When Bi2Se2Te (space group I4/mmm) is calculated with HSE06, the calculated electronic band gap is 0.00 eV. As measured, Bi2Se2Te (alloy, R-3m) has a band gap of 0.25 eV (ARPES at 10-80 K). When WC-type RuB is calculated with MS2, the calculated electronic band gap is 0.00 eV.